DFT results

| Formula | Space group | System | Functional | Result | expt. |
|---|---|---|---|---|---|
| A15 Cr$_{3}$Si | - | -2.4% isotropic strain within the (110) plane | LDA | volume 10.5 Å³ per atom | unstrained Cr3Si (Pm-3n): volume = 11.81 Å³/atom (diffraction) |
| NaAgCdSiS2Se2 | P1 | - | PBEsol | volume 24.0 Å³ per atom | - |
| Cu$_{2}$As | #225 | - | MS1 | density of states within about 0.2 eV of the Fermi level 0.369 states/eV per atom; mean Fermi velocity 8.440 10⁵ m/s | - |
| pyrite-type MgO$_{2}$ | - | -1.5% isotropic strain within the (001) plane | r2SCAN | volume 9.2 Å³ per atom | - |
| RuTaN | #129 | - | PBEsol | density of states within about 0.4 eV of the Fermi level 0.666 states/eV per atom; highest zone-centre vibration of the computed cell 591.8 cm⁻¹ | - |
| ScTiNi4Al2 | P4/mmm | - | PBEsol | elastic constant C33 217.4 GPa; elastic constant C44 89.10 GPa; Poisson's ratio (Hill average) 0.310; longitudinal speed of sound in a polycrystal 6.414 km/s; transverse speed of sound in a polycrystal 3.368 km/s; elastic Debye temperature 478.4 K | - |
| In$_{3}$Nb$_{5}$ | #65 | - | r2SCAN | density of states within about 0.2 eV of the Fermi level 0.580 states/eV per atom | - |
| Mg3Zn2O5 | R-3m | - | r2SCAN | volume 9.5 Å³ per atom | - |
| VP2 | C2/m | +0.8% uniaxial strain along [001] | HSE06 | density of states within about 0.2 eV of the Fermi level 0.058 states/eV per atom; energy relative to the unstrained cell 0.944 meV/atom; uniaxial stress, positive in tension 2.848 GPa | - |
| In$_{2}$Sr$_{2}$O$_{5}$ | #121 | - | PBEsol | elastic Debye temperature 324.9 K | - |
| Lu$_{3}$MgC | #221 | - | HSE06 | computed band gap 0.00 eV | - |
| In$_{4}$P$_{2}$AsSb | #82 | - | GFN1-xTB (tight binding) | bulk modulus 59 GPa | - |